Simulation summary

When KNaY2F8 (Pmmm) is calculated with r²SCAN, the volume is 14.2 Å³ per atom.

When tetragonal Ni6VMg (P4/mmm, no. 123) is calculated with r²SCAN, the volume is 11.2 Å³ per atom.

We ran r²SCAN+U on orthorhombic Cu3PbTeO7 (Pnma, no. 62) and found that its volume is 12.3 Å³ per atom. Experimentally, it has a volume of 12.23 Å³/atom (diffraction).

We ran r²SCAN on tetragonal Nb2SrNaO6F (I-4m2, no. 119) and found that its volume is 14.7 Å³ per atom.

We ran r²SCAN on tetragonal ZnAu4Ba2Ge3 (P-4m2, no. 115) and found that its volume is 22.6 Å³ per atom.

We ran r²SCAN on orthorhombic InZr3C (Cmcm, no. 63) and found that its volume is 19.2 Å³ per atom.

When monoclinic Bi5Rh2Mg4 (P2/m, no. 10) is calculated with r²SCAN, the volume is 24.1 Å³ per atom.

We ran r²SCAN+rVV10 on triclinic Sb17S27 (P1, no. 1) and found that its volume is 24.7 Å³ per atom.